Ca2HfS4 [Pbam], constrained to the Sr2HfS4 lattice by DD-RSH-CAM → calculated bandgap energy 2.98 eV
Cr2Os [Fd-3m] by OFR2 → V/N 11.9 Å³ per atom
Fr4NaAg3S4 [C2/m] by DFT-r2SCAN → V/N 35.7 Å³ per atom
CoNi5 [P-62m] by TM → N(E) within ~0.2 eV of E_F 1.448 states/eV per atom, spin polarisation near the Fermi level -78.83 %, maximum local spin moment 1.861 μB
Rh5Ni3 [I-4m2] by MACE-MPA-0 (machine-learned potential) → G_VRH 107.6 GPa, E_Hill 280.4 GPa, elastic stiffness coefficient c11 334.8 GPa, elastic stiffness coefficient c12 190.7 GPa, elastic stiffness coefficient c13 185.8 GPa, elastic stiffness coefficient c33 346.9 GPa
Nb15V [Cmmm] by MACE-MPA-0 (machine-learned potential) → V/N 18.0 Å³ per atom
BaTiO3 [Amm2] by DD-RSH-CAM → calculated minimum direct band gap 5.551 eV; vs experiment: BaTiO3 (tetragonal, P4mm): smallest direct gap 3.05 eV (single crystal, 298 K, from k^2 extrapolation, optical absorption edge)
Mg2In2S3Te2 [P-3m1] by SOGGA11-X → calculated minimum direct band gap 4.053 eV
K2NiF4-type Sr2MoO4, strained +3.6% in shear between [110] and [001] by DFT-r2SCAN → N(E) within ~0.2 eV of E_F 0.336 states/eV per atom, strain energy per atom 3.636 meV per atom, shear stress σ_s 2.292 GPa
ScSH [P-6m2] by HSEsol → calculated bandgap energy 1.55 eV
Zr2RuGe2 [P4/mbm] by DFT-PBEsol → formation energy per atom -0.82 eV per atom
cubic perovskite SrTaO3 [Pm-3m], +4.5% biaxial strain in the (110) plane by DFT-r2SCAN → N(E) within ~0.2 eV of E_F 0.246 states/eV per atom, strain energy per atom 46.07 meV per atom, avg. in-plane stress (+ = tension) 12.16 GPa
Ag2HgSnS2Se2 [Cm] by PET-OMat-S (machine-learned potential) → V/N 27.2 Å³ per atom
SnSe2 [R-3m] by r2SCAN+D3(BJ) → calculated bandgap energy 0.57 eV; vs experiment: SnSe2 (P-3m1): band gap 1.02 eV
Nb8Re [I4/mmm] by GFN1-xTB (tight binding) → lowest zone-center optical phonon frequency (negative if imaginary) 69.31 cm-1
C5H13N3O3 [P-1] by r2SCAN0 → calculated bandgap energy 6.80 eV
CsRbIn2Br4 [C2], C2 configuration, 67% heteroatomic pairs by DFT-PBEsol → formation energy per atom -1.28 eV per atom
PbNb2O6 [Pmma] by DFT-r2SCAN → a-axis length 10.37 angstrom, length of lattice vector b 3.880 angstrom, lattice parameter c 6.392 angstrom, calculated density 6.316 g/cm³, average nearest-neighbour interatomic distance 2.027 angstrom; vs experiment: PbNb2O6 (phase not stated): density 6.6 g/cm³ (298 K)
Li2PbSn [F-43m] by DFT-HSE06 → formation energy per atom -0.16 eV per atom
CuFeS2 [I-4], +4.5% uniaxial strain along [001] by SevenNet-0 (machine-learned potential) → V/N 18.1 Å³ per atom; vs experiment: unstrained CuFeS2 (I-42d): volume 18.22 Å³/atom (diffraction)
Ga5AsSb4 [I-4], +0.75% biaxial strain in the (110) plane by DFT-r2SCAN → V/N 27.8 Å³ per atom
Au6Si [R-3] by HISS → calculated bandgap energy 0.00 eV
CrPd2PtNi4 [P4/mmm] by DFT-r2SCAN (remark: not the ground state; doubtful) → V/N 12.7 Å³ per atom
RbLiCdSe2 [I-4m2] by DFT-r2SCAN (remark: without LO-TO splitting) → highest-frequency Γ mode without LO–TO splitting 314 cm-1
α-BaZrP2O8 [C2/m] by DFT (LDA) → electron band mass 1.34 mₑ
GaVO4 [Cmcm], +1.5% uniaxial strain parallel to [100] by DFT-PBEsol → strain energy per atom 1.504 meV per atom, applied uniaxial stress (σ > 0 for tension) 2.904 GPa
YCuO3 [R-3c] by WC → formation energy per atom -2.04 eV per atom
CdSnAs2 [Ama2] by DFT-PBEsol → reflectance (589 nm) 36.41 %, refractive index at 589 nm 3.523, extinction coefficient κ (λ = 589 nm) 1.305, refractive index at 193 nm 0.998, extinction coefficient κ (λ = 193 nm) 2.242; vs experiment: CdSnAs2 (I-42d): refractive index 3.7 (experimental value quoted from a compilation)
langasite-type Sr3Fe3Si2SbO14, 120-degree spin ordering by WC → maximum local spin moment 3.975 μB, relative energy ΔE (FM start = 0) -51.48 meV per Fe atom; vs experiment: Sr3Fe3Si2SbO14 (P321): ordered moment 4.31 μB (for Fe, 1.8 K, neutron powder diffraction)
Mg2NaAlSe4 [I-42m] by EV93 → electron band mass 0.25 mₑ
FeSi [Pm-3m] by DFT-r2SCAN → a-axis length 2.726 angstrom, calculated density 6.877 g/cm³, average nearest-neighbour interatomic distance 2.361 angstrom, minimum distance from Si to its nearest neighbors 2.361 angstrom, d_max from Si to its first coordination shell 2.361 angstrom; vs experiment: FeSi (Pm-3m): a = 2.77 Å (film, X-ray diffraction); FeSi (ε (cubic), P213): density 6.2 g/cm³ (300 K)
Ta2GaSe2 [R-3m], -0.75% equibiaxial strain in (0001) by rev-vdW-DF2 → calculated bandgap energy 0.00 eV